Calculations on Ag$_{4}$SbAs [P4mm] (under uniaxial strain of +3% in the [100] direction) with DFT-r2SCAN yield a DOS within ~0.2 eV of E$_{F}$ of 0.402 states/eV per atom.
With DFT-PBE, we obtain for TiPb$_{2}$TaO$_{6}$ (titanium lead tantalum oxide) [Pmm2] (using the AlPb$_{2}$TaO$_{6}$ cell parameters) a DOS within ~0.2 eV of E$_{F}$ of 0.284 states/eV per atom.
With DFT-PBE, we obtain for TaNbSe$_{8}$ (tantalum niobium selenide) [P422] a DOS within ~0.2 eV of E$_{F}$ of 0.262 states/eV per atom.
Calculations on HfNb$_{3}$Si$_{4}$ (hafnium niobium silicide) [Pmmm] (pressurized to 12 GPa) with DFT-PBEsol yield a DOS within ~0.2 eV of E$_{F}$ of 0.472 states/eV per atom.
With revPBE, we obtain for HfTaC$_{2}$ (hafnium tantalum carbide) [R$\bar{3}$m] a DOS within ~0.2 eV of E$_{F}$ of 0.282 states/eV per atom and a mean Fermi speed of 7.392 10⁵ m/s.
With DFT-r2SCAN, we obtain for intermetallic Li$_{2}$HgPb [P6$_{3}$/mmc] (using the Li$_{2}$MgPb cell parameters) (remark: doubtful) a DOS within ~0.2 eV of E$_{F}$ of 0.075 states/eV per atom.
With SCAN, we obtain for NbMoC$_{2}$ (niobium molybdenum carbide) [P4/mmm] a DOS within ~0.2 eV of E$_{F}$ of 0.456 states/eV per atom and a mean Fermi speed of 6.919 10⁵ m/s.
With DFT (LDA), we obtain for theta-tantalum mononitride (pressurized to 6 GPa) a DOS within ~0.2 eV of E$_{F}$ of 0.037 states/eV per atom.
With DFT-PBEsol, we obtain for TiP-type molybdenum monocarbide a DOS within ~0.2 eV of E$_{F}$ of 0.344 states/eV per atom.
Calculations on Zr$_{2}$NbN$_{3}$ (zirconium niobium nitride) [P$\bar{3}$m1] with DFT-PBEsol yield a DOS within ~0.2 eV of E$_{F}$ of 0.357 states/eV per atom.
Calculations on Li$_{2}$CuN (lithium copper nitride) [P3m1] with DFT-PBEsol yield a DOS within ~0.2 eV of E$_{F}$ of 0.102 states/eV per atom.
Calculations on intermetallic MnFePtPd [Cmmm] ((001) in-plane biaxial strain of -1%) with DFT-PBEsol yield a DOS within ~0.2 eV of E$_{F}$ of 0.989 states/eV per atom, a spin polarization around the Fermi energy of -36.58 %, a maximum local spin moment of 3.449 μ_B, a strain energy of 3.461 meV atom⁻¹ and a mean in-plane stress (negative in compression) of -3.808 GPa.
Calculations on TiMoCN [P3m1] with DFT (LDA) yield a DOS within ~0.2 eV of E$_{F}$ of 0.372 states/eV per atom.
With DFT-PBEsol, we obtain for NaLiNb$_{2}$S$_{6}$ (sodium lithium niobium sulfide) [R32] a DOS within ~0.2 eV of E$_{F}$ of 0.120 states/eV per atom.
With WC, we obtain for diamond cubic elemental tin ((001) in-plane biaxial strain of -0.75%) a DOS within ~0.2 eV of E$_{F}$ of 0.075 states/eV per atom.
With PW91, we obtain for tetragonal monostrontium ruthenate [I4/mcm] ((001) in-plane biaxial strain of -1.6%) a DOS within ~0.2 eV of E$_{F}$ of 0.466 states/eV per atom, a spin polarization around the Fermi energy of -24.22 % and a maximum local spin moment of 1.181 μ_B. In experiments on unstrained SrRuO3 (perovskite, Pnma), the ordered moment is 1.4 μB (for Ru, neutron diffraction).
With PBE+D3(BJ), we obtain for NbPtSe4 [P2/m] a DOS within ~0.2 eV of E$_{F}$ of 0.610 states/eV per atom.
With DFT (LDA), we obtain for Ru5Pt [P-6m2] a DOS within ~0.2 eV of E$_{F}$ of 0.904 states/eV per atom.
With DFT-r2SCAN, we obtain for HgMoNSb [P3m1] a DOS within ~0.2 eV of E$_{F}$ of 0.471 states/eV per atom and a mean Fermi speed of 4.814 10⁵ m/s.
Calculations on D03 Fe$_{3}$Ga with AM05 yield a DOS within ~0.2 eV of E$_{F}$ of 0.798 states/eV per atom, a mean Fermi speed of 2.598 10⁵ m/s, a spin polarization around the Fermi energy of -44.01 % and a maximum local spin moment of 2.379 μ_B. As measured, it has an ordered moment of 2.5 μB (for Fe).
Calculations on Ni$_{3}$Cu$_{3}$Sb$_{2}$ (nickel copper antimonide) [P$\bar{4}$m2] with BLYP yield a DOS within ~0.2 eV of E$_{F}$ of 0.501 states/eV per atom.
Calculations on NbWSe$_{4}$ (niobium tungsten selenide) [P$\bar{6}$m2] (under uniaxial strain of -3% in the [1$\bar{1}$00] direction) with DFT-PBE yield a DOS within ~0.2 eV of E$_{F}$ of 0.451 states/eV per atom.
Calculations on intermetallic CoAl$_{6}$ [I4/mmm] with DFT-PBE yield a DOS within ~0.2 eV of E$_{F}$ of 0.431 states/eV per atom.
With DFT-r2SCAN, we obtain for TaWC2 [Pmm2] (+1% biaxial strain in the (001) plane) a DOS within ~0.2 eV of E$_{F}$ of 0.607 states/eV per atom, a mean Fermi speed of 3.747 10⁵ m/s, a strain energy of 4.949 meV atom⁻¹ and a mean in-plane stress (negative in compression) of 7.253 GPa.